Formula  Space group  Case  Method  Remark  Result  measured
YTaN2  P63/mmc  -  PBEsol  -  enthalpy of formation -1.66 eV atom⁻¹  -
Sr2CaMgCd2Sb2As2  Cm  -  MACE-MPA-0 (machine-learned potential)  -  mean atomic volume 28.2 Å3/atom  -
CuInSeS  I212121, no. 24  1 + 1 superlattice  SevenNet-0 (machine-learned potential)  -  mean atomic volume 23.5 Å3/atom  -
NbSeS  P3m1  2 + 2 superlattice  rev-vdW-DF2  -  electronic density of states near the Fermi level (within about 0.4 eV) 0.540 states/eV per atom  -
CaNiPdGeSi  Pma2, no. 28  2 + 2 superlattice  HISS  -  calculated energy gap 0.00 eV  -
lithium niobate-type MgTiO3  -  -  MS-B86bl  doubtful  electron effective mass 1.84 m_0  -
1T-TiS2  P-3m1  -  LDA  -  electronic density of states near the Fermi level (within about 0.4 eV) 0.265 states/eV per atom  -
MgMnW2O8  P2, no. 3  1 + 1 superlattice  HSE06  not the ground state  largest local magnetic moment (spin contribution) 4.370 μ_B  -
Ir2PtNi  I-4m2, no. 119  -  MS1  doubtful: it includes the strain energy of another functional's geometry  enthalpy of formation 0.02 eV atom⁻¹  -
cubic Laves phase ZrV2  -  -  vdW-DF2  -  isotropic Poisson ratio (VRH) 0.468; longitudinal sound velocity v_l (polycrystalline) 4.797 km s⁻¹; polycrystalline transverse sound velocity 1.169 km s⁻¹; elastic Debye temperature θ_D 153.0 K  Debye temperature 219 K (Laves phase, calorimetric)
SrAg2Al  Cmcm, no. 63  -  PET-OMat-S (machine-learned potential)  -  mean atomic volume 24.2 Å3/atom  -
Rb2SrCaP2  P-4m2, no. 115  -  PET-OMat-S (machine-learned potential)  -  enthalpy of formation -0.74 eV atom⁻¹  -
A15 Mo3Al  -  -  EAM (force field)  -  mean atomic volume 16.5 Å3/atom  -
CdSiAsP  P-4, no. 81  2 + 2 superlattice  PBEsol  -  direction-averaged hole mass m_h (harmonic mean) 0.198 m_0  -
HfZrFeNi  Amm2, no. 38  -  r2SCAN+rVV10  -  mean atomic volume 15.8 Å3/atom  -
MnCu5  Amm2  -  PBEsol  not the ground state  enthalpy of formation 0.11 eV atom⁻¹  -
Cu6InSn  P4/nmm, no. 129  2 + 2 superlattice  r²SCAN  -  electronic density of states near the Fermi level (within about 0.4 eV) 0.249 states/eV per atom  -
Sc2Mn2CoAl  C2/m, no. 12  -  PET-OMat-S (machine-learned potential)  -  enthalpy of formation -0.31 eV atom⁻¹  -
AgGa3As2Se2  P-4m2, no. 115  -  HLE16  -  electron effective mass 0.09 m_0  -
ZrV2Mn  P4/mmm  -  BEEF-vdW  -  mean atomic volume 15.0 Å3/atom  -
SrLi2O2  I41/amd  -  rigid-ion Morse (force field)  -  single-crystal elastic constant C44 20.19 GPa; maximum zone-centre phonon frequency ω_max of the modelled cell 942.6 cm-1; isotropic Poisson ratio (VRH) 0.304; longitudinal sound velocity v_l (polycrystalline) 5.512 km s⁻¹; polycrystalline transverse sound velocity 2.924 km s⁻¹; elastic Debye temperature θ_D 404.9 K  -
Hf2CoNi  Amm2, no. 38  -  r²SCAN  -  electronic density of states near the Fermi level (within about 0.4 eV) 0.718 states/eV per atom  -
4H-GeC  -  -  PBEsol  -  mean atomic volume 11.9 Å3/atom  -
Ti2Fe2Ni2GaAl  P-4m2, no. 115  -  r²SCAN  -  electronic density of states near the Fermi level (within about 0.4 eV) 0.437 states/eV per atom; spin polarization around the Fermi energy 53.65 %; largest local magnetic moment (spin contribution) 1.125 μ_B  -
LaVN2  P4/mmm, no. 123  -  PBEsol  -  electronic density of states near the Fermi level (within about 0.4 eV) 0.403 states/eV per atom; Voigt–Reuss–Hill shear modulus 130.5 GPa; Hill-averaged Young's modulus 318.4 GPa; single-crystal elastic constant C11 464.2 GPa; single-crystal elastic constant C12 144.1 GPa; single-crystal elastic constant C13 87.55 GPa  -
NaAgCdSe2  P3m1, no. 156  -  r²SCAN  -  enthalpy of formation -0.74 eV atom⁻¹  -
Ta4VW  Pmmm  1 + 1 superlattice  PBEsol  -  mean atomic volume 16.6 Å3/atom  -
Hf2Ti2PdCu  Cmm2, no. 35  2 + 2 superlattice  MACE-MPA-0 (machine-learned potential)  -  Voigt–Reuss–Hill shear modulus 39.42 GPa; Hill-averaged Young's modulus 106.8 GPa; isotropic Poisson ratio (VRH) 0.354; longitudinal sound velocity v_l (polycrystalline) 4.215 km s⁻¹; polycrystalline transverse sound velocity 2.003 km s⁻¹; elastic Debye temperature θ_D 258.2 K  -
Cr3Si-type Nb3Rh  -  -  HSE06  -  mean atomic volume 16.8 Å3/atom  volume 16.73 Å³/atom (diffraction)
LaPdAl2  Cmcm, no. 63  -  PET-MAD-S 1.6 (machine-learned potential)  -  mean atomic volume 21.8 Å3/atom  -
CaPtSi  P4/nmm, no. 129  -  PBEsol  -  electronic density of states near the Fermi level (within about 0.4 eV) 0.610 states/eV per atom  -
RbO  Cmce, no. 64  -  SevenNet-0 (machine-learned potential)  -  mean atomic volume 23.2 Å3/atom  -